First-principles data

| crystal | symmetry | case | functional | remark | top zone-centre optical mode [cm^-1] | experimental value |
|---|---|---|---|---|---|---|
| Au4Cu3 | I4/mmm | - | r2SCAN | without LO-TO splitting | 210 | - |
| LuPd4 | I4/m | - | PET-OMAD-S (machine-learned potential) | without LO-TO splitting | 175 | - |
| CO2 | Pbcn | pressurized to 4 GPa | r2SCAN+D3(BJ) | without LO-TO splitting | 2423 | CO2 (alpha-CO2 (cubic), Pa-3): highest zone-centre phonon = 2344 cm⁻¹ (film, 65 K, infrared transmission spectroscopy) |
| MnCo5Ga6 | Cmmm | - | PET-OMat-S (machine-learned potential) | without LO-TO splitting | 276 | - |
| C4H10N2O4 | P212121 | at 4 GPa | HSE06+D3(BJ) | without LO-TO splitting | 3627 | - |
| CuCo3Al2 | P4/mmm | - | MACE-MPA-0 (machine-learned potential) | without LO-TO splitting | 333 | - |
| Y2CoPd3 | R-3m | - | MACE-MPA-0 (machine-learned potential) | without LO-TO splitting | 227 | - |
| Sn3SeTe2 | P-3m1 | - | r2SCAN | without LO-TO splitting | 141 | - |
| C6Al2Cl10N2Te4 | P-1 | - | PET-MAD-S 1.6+D3(BJ) (machine-learned potential) | without LO-TO splitting | 1421 | - |
| MoP | P6_3/mmc | biaxially strained by +1% in the (0001) plane | r2SCAN | without LO-TO splitting | 451 | unstrained MoP (P-6m2): highest zone-centre phonon = 409 cm⁻¹ (single crystal, Raman at room temperature) |
| SmNiSi | I4_1md | - | MACE-MPA-0 (machine-learned potential) | without LO-TO splitting | 313 | - |
| Hf5C4N | Immm | - | PBEsol | without LO-TO splitting | 646 | - |